First-principles data

DFT-PBE gives Br1 O3 Rb1 in R3m (at the lattice parameters of CsO3Br) (remark: without LO-TO splitting) a top zone-centre optical mode of 758 cm-1.

MS2 predicts that Pb1 Te2 Zn1 in I4/mcm (remark: doubtful: the gap is so narrow that the bands may be crossed or inverted) has a computed Eg of 0.0 eV.

DFT-PBE predicts that ScYAl2O6 in Imm2 (remark: without LO-TO splitting) has a top zone-centre optical mode of 734 cm-1.

DFT-PBE predicts that B1 ScS (remark: without LO-TO splitting) has a top zone-centre optical mode of 304 cm-1.

PBE+U predicts that PbCr3O7 in P21/m has a unit-cell edge length a of 6.459 Å, a b of 3.800 Å, a length of lattice vector c of 10.80 Å and an angle β between the conventional lattice vectors a and c of 97.80 °.

DFT-PBEsol gives C6 Nb5 Si1 in P31m a ΔEf of -0.2 eV per atom.

rev-vdW-DF2 gives 2H-CuGaO2 a V/N of 11 Å3/atom. Experimentally, CuGaO2 (R-3m) has a volume of 11.32 Å³/atom (diffraction).

DFT-PBE predicts that La2YCr2Pb7 in Cmmm has a highest spin moment of any atom of 3.420 Bohr magnetons.